Calculated properties

Within DD-RSH-CAM, C5H8NO3PSe [P21/c, no. 14] is found to have a calculated band gap of 5.17 eV.
Within hybrid DFT (HSE06), titanium [P6/mmm, no. 191] (sheared by +1.2% between the [11-20] and [1-100] axes) is found to have a density of states within about 0.2 eV of the Fermi level of 0.471 states/eV per atom, a mean Fermi velocity of 2.276 10⁵ m/s, an energy relative to the unstrained cell of 0.505 meV/atom and a shear stress of 0.826 GPa.
PdNi3B2 [Fmm2, no. 42] (+1% [100] uniaxial strain) was studied in DFT (LDA), where its calculated band gap equals 0.00 eV.
L12 MnPt3 [Pm-3m, no. 221] was studied in LDA+SOC, where its net moment equals 1.02 μB/atom. Experiment gives it a net moment of 1.01 μB/atom (give or take 0.08, on a bulk sample).
In5GaAlN7 [R3m, no. 160] (-0.5% [0001] uniaxial strain) was studied in MS0, where its calculated smallest direct gap equals 0.817 eV.
Within MACE-MPA-0 (machine-learned potential), MnFe5Co2 [Pmmm] is found to have a volume of 11.7 Å³/atom.
BaSrAl4S8 [C222, no. 21] (+2% isotropic strain within the (100) plane) was studied in DFT (r2SCAN), where its volume equals 25.6 Å³/atom.
TaPt2Al5 [I4/mmm] was studied in DFT-PBEsol, where its density of states within about 0.2 eV of the Fermi level equals 0.297 states/eV per atom, its shear modulus (Hill average) equals 75.88 GPa, its Young's modulus (Hill average) equals 194.8 GPa, its elastic constant C11 equals 245.3 GPa, its elastic constant C12 equals 107.5 GPa and its elastic constant C13 equals 117.6 GPa.
perovskite rubidium calcium hydride was studied in hybrid DFT (HSE06), where its calculated smallest direct gap equals 4.479 eV and its hole mass (harmonic mean over directions) equals 1.713 m_e.
Within DFT (r2SCAN), Sr2CoCuP2 [P-6m2, no. 187] is found to have a volume of 20.1 Å³/atom.
Within DFT (r2SCAN), Nb2Os3Sn2 [R3m, no. 160] is found to have a lattice constant a of 4.467 Å, a lattice constant c of 21.70 Å, a density of 13.21 g/cm³, a mean distance to the nearest neighbour of 2.684 Å, a shortest distance from Sn to its first shell of neighbours of 2.667 Å and a longest distance from Sn to its first shell of neighbours of 3.301 Å.
Within r2SCAN+rVV10, C6H18SSi2 [C2/c, no. 15] (under 4 GPa pressure) (remark: doubtful) is found to have a hole mass (harmonic mean over directions) of 3.060 m_e.
Within DFT (r2SCAN), HfZr3Co4Pt4In4 [P-43m, no. 215] is found to have a density of states within about 0.4 eV of the Fermi level of 0.246 states/eV per atom, a spin polarisation near the Fermi level of 48.41 % and a largest spin moment on one atom of 1.794 μB.
Si5CSn4 [R3m] was studied in DFT (r2SCAN), where its density of states within about 0.2 eV of the Fermi level equals 0.061 states/eV per atom.
Within PET-MAD-S 1.6 (machine-learned potential), CoAuSn [I4/mmm] is found to have a volume of 17.1 Å³/atom.
Within DFT-PBEsol, PdC2O4 [P21/c] (on the lattice of NiC2O4) is found to have a density of states within about 0.4 eV of the Fermi level of 0.278 states/eV per atom.
U2Mn3Si [P63/mmc, no. 194] was studied in DFT (LDA), where its net moment equals 0.00 μB/atom.
Ag2GeSTe2 [Cmc21, no. 36] (under uniaxial strain of +1.6% in the [100] direction, other dimensions fixed) was studied in hybrid DFT (HSE06), where its calculated band gap equals 0.67 eV.
MgZr2Mo [P4/mmm, no. 123] (+2.25% [001] uniaxial strain) was studied in r2SCAN+rVV10, where its density of states within about 0.2 eV of the Fermi level equals 0.916 states/eV per atom, its mean Fermi velocity equals 3.215 10⁵ m/s, its energy relative to the unstrained cell equals 1.571 meV/atom and its uniaxial stress, positive in tension equals 1.088 GPa.
Within AM05, NbSeSH [R3m, no. 160] (-1.5% [11-20] uniaxial strain) (remark: doubtful) is found to have a mean electron mass of 0.66 m_e.
chalcopyrite AGSe was studied in hybrid DFT (HSE06), where its calculated smallest direct gap equals 1.419 eV. As measured, it has a band gap of 1.83 eV.
Within DFT (r2SCAN), Cu6SnO8 [Fm-3m, no. 225] (under 6 GPa pressure) is found to have a volume of 12.3 Å³/atom.
Cd3SnS3Te [Amm2, no. 38] was studied in DFT (r2SCAN), where its energy of formation equals -0.51 eV/atom.
Rh7Ge [Pmm2] (on the lattice of Co7Ge) was studied in AM05, where its density of states within about 0.2 eV of the Fermi level equals 0.843 states/eV per atom.